First-principles data

[LDA] cubic VTiLa2O6 (Fm-3m): lowest optical phonon at the zone centre (negative if imaginary) = -131.3 cm⁻¹
[MACE-MPA-0 (machine-learned potential)] monoclinic Ge6Sn2Se7Te (Pm), +1.5% biaxial strain parallel to (001): energy relative to the unstrained cell = 1.600 meV/atom, mean in-plane stress, positive in tension = 0.552 GPa
[PBEsol] Cs2HgS2 (Pbam): static dielectric constant = 7.5
[LDA] tetragonal MoW3O12 (I4mm), under uniaxial strain of +2% in the [110] direction, other dimensions fixed (remark: doubtful): energy relative to the unstrained cell = 5.433 meV/atom
[rigid-ion Morse (force field)] Al2O3 (R-3), -4.5% biaxial strain in the (0001) plane: volume = 8.1 Å³/atom; vs experiment: unstrained Al2O3 (R-3c): volume 8.50 Å³/atom (diffraction)
[SCAN] Ta2WMo2 (Fmmm), -1.6% uniaxial strain along [001]: density of states within about 0.2 eV of the Fermi level = 0.520 states/eV per atom
[LDA] hexagonal AgSrAs (P6_3/mmc), +2.4% uniaxial deformation along [1-100] (remark: doubtful: differences from other cells or methods may come from unequal k-meshes, smearings or other settings): lowest optical phonon at the zone centre (negative if imaginary) = 40.74 cm⁻¹
[PBEsol] cubic AlMn3C (Pm-3m): net magnetic moment = 0.75 μB/atom; vs experiment: saturation moment per atom 0.726 μB (powder, 77 K, Faraday balance)
[PBE] MoCoAl (P31m): density of states within about 0.2 eV of the Fermi level = 0.857 states/eV per atom
[PET-OMat-S (machine-learned potential)] Ga3Al2As4P (R3m): volume = 23.1 Å³/atom
[PBE] tetragonal FeMnAs (P4/nmm): density of states within about 0.4 eV of the Fermi level = 0.754 states/eV per atom, largest spin moment on one atom = 3.264 μB; vs experiment: ordered moment 3.6 μB (Cu2Sb type, for Mn, M(II) site, mainly Mn)
[PBE] orthorhombic Bi2ZnO6 (Pmn2_1), +2.4% uniaxial deformation along [010]: volume = 14.2 Å³/atom
[AM05] rhombohedral LiBS2 (lithium metathioborate) (R3m), at 8 GPa: volume = 13.6 Å³/atom
[MACE-MPA-0 (machine-learned potential)] monoclinic NbTa3O10 (Pm), under uniaxial strain of +1% in the [010] direction, other dimensions fixed (remark: doubtful): energy relative to the unstrained cell = 2.720 meV/atom, uniaxial stress, positive in tension = 6.010 GPa
[PBE] trigonal ZnSiN2 (zinc silicon nitride) (P3m1), +2.4% biaxial strain parallel to (0001) (remark: without LO-TO splitting): highest zone-center phonon frequency = 960 cm-1
[revTPSS] monoclinic Nb2HfN3 (P2/m), at 5 GPa: theoretical band gap = 0.00 eV
[MACE-MPA-0 (machine-learned potential)] tetragonal Ta2CaLi2O7 (I4/mmm): formation energy = -2.94 eV/atom
[PBEsol] CuPt-ordered In2AsSb, +1% biaxial strain parallel to (10-10): volume = 31.8 Å³/atom
[PET-OMat-S (machine-learned potential)] cuprite (cuprous oxide), applied [001]–[110] shear of +6.75% (remark: without LO-TO splitting): highest zone-center phonon frequency = 638 cm-1; vs experiment: unstrained Cu2O (cuprite, Pn-3m): highest zone-centre phonon 605 cm⁻¹ (single crystal, infrared reflectance with Kramers-Kronig transformation)
[HSE06@PBE] tetragonal SnO2 (tin dioxide) (P4_2/nmc): theoretical band gap = 2.09 eV; vs experiment: SnO2 (P42/mnm): band gap 3.6 eV (bulk)
[PET-OMat-S (machine-learned potential)] tetragonal MoZrK2O6 (P4/mmm), at 4 GPa: volume = 13.3 Å³/atom
[PBE] tetragonal Ti2PbBaO6 (P4mm) (remark: doubtful: it relaxed to a cell whose proportions differ from the given one's by over 8%): volume = 14.0 Å³/atom
[r2SCAN+D3(BJ)] corundum-type indium oxide (R-3c), applied [1-100]–[0001] shear of +3%: energy relative to the unstrained cell = 2.376 meV/atom, shear stress = 1.994 GPa
[optB88-vdW] Al2TeSe (Cm): hole mass (harmonic mean over directions) = 0.398 m_e